Calculated properties

* Br1 Cl3 Ge1 Na2 (space group Amm2, orthorhombic): r2SCAN mean atomic volume 26.0 Å3/atom
* Cl4 O2 Rb2 Ru1 (space group I4/mmm, tetragonal): r²SCAN+D3(BJ) (remark: without LO-TO splitting) highest Γ-point phonon frequency 909 1/cm
* ordered ZrPtSTe$_{2.5}$Se$_{0.5}$ (space group Cm, monoclinic): r2SCAN density of states within about 0.4 eV of the Fermi energy 0.238 states/eV per atom
* TiTa2Sb (space group Ama2): PBEsol (remark: doubtful) electron-phonon coupling strength λ 1.032, electron mean free path (EMFP) at 300 K 1.308 nm
* Ge1 La1 Zn1 (space group Imma, orthorhombic): MACE-MPA-0 (machine-learned potential) mean atomic volume 23.8 Å3/atom
* Ca1 Pt2 Sn1 Ti1 (space group I-4m2, tetragonal): PBEsol density of states within about 0.2 eV of the Fermi energy 0.747 states/eV per atom, Voigt–Reuss–Hill shear modulus 27.78 GPa, Young's modulus (Voigt–Reuss–Hill average) 77.33 GPa, C11 132.9 GPa, C12 99.80 GPa, C13 108.4 GPa
* Al1 F6 Y1 (space group Fm-3m, cubic), +1.5% biaxial strain in the (001) plane: revTPSS mean atomic volume 16.4 Å3/atom
* KTe (space group Pbam): r2SCAN Voigt–Reuss–Hill shear modulus 9.59 GPa, Young's modulus (Voigt–Reuss–Hill average) 24.09 GPa, Poisson's ratio ν$_H$ in the Hill approximation 0.256, longitudinal sound speed in the polycrystalline material 2.761 km s⁻¹, polycrystalline transverse sound velocity 1.581 km s⁻¹
* Hf1 O6 Sn2 (space group P-31m, trigonal): LDA mean atomic volume 11.8 Å3/atom
* Ba5 In1 (space group P4/mmm, tetragonal): HSE06 C33 14.84 GPa, C44 8.22 GPa, Poisson's ratio ν$_H$ in the Hill approximation 0.216, longitudinal sound speed in the polycrystalline material 2.304 km s⁻¹, polycrystalline transverse sound velocity 1.387 km s⁻¹, θ$_D$ from elastic constants 117.7 K
* barium peroxide (space group Cmcm, orthorhombic), -1.2% uniaxial strain along [010]: GAM (remark: doubtful: it relaxed to a cell whose proportions differ from the given one's by over 8%) mean atomic volume 21.6 Å3/atom; vs expt.: unstrained BaO2 (I4/mmm): volume = 16.52 Å³/atom (diffraction)
* IrNiCu (space group P3m1): optB88-vdW mean atomic volume 12.8 Å3/atom